Simulation summary

MACE-MPA-0 (machine-learned potential) predicts that tetragonal Zr2ZnGe (zirconium zinc germanide) in P4/mmm has a V/N of 18.6 A^3/atom.

r2SCAN meta-GGA gives tetragonal Na2SrSbH in P4/mmm a V/N of 23.9 A^3/atom.

r2SCAN+rVV10 gives monoclinic InGaTe2S in Cm a V/N of 28.8 A^3/atom.

DFT (PBEsol) predicts that trigonal InGa5P5Sb in P3m1 (+2.4% (0001) biaxial strain) has a V/N of 23.1 A^3/atom.

HSE06 hybrid DFT predicts that tetragonal LaNiO2 (lanthanum nickel oxide) in P4/mmm (-3% (100) biaxial strain) (remark: doubtful) has a V/N of 12.6 A^3/atom.

SevenNet-0 (machine-learned potential) gives rhombohedral Cd2Sc3InO8 (cadmium scandium indium oxide) in R-3m (-1.2% (0001) biaxial strain) a V/N of 13.5 A^3/atom.

SCAN+rVV10 predicts that trigonal WNbMo4 intermetallic in P-3m1 has a V/N of 15.8 A^3/atom.

r2SCAN meta-GGA predicts that stranskiite (CuZn2As2O8) has a V/N of 12.0 A^3/atom. In the lab, it shows a volume of 12.04 Å³/atom (diffraction).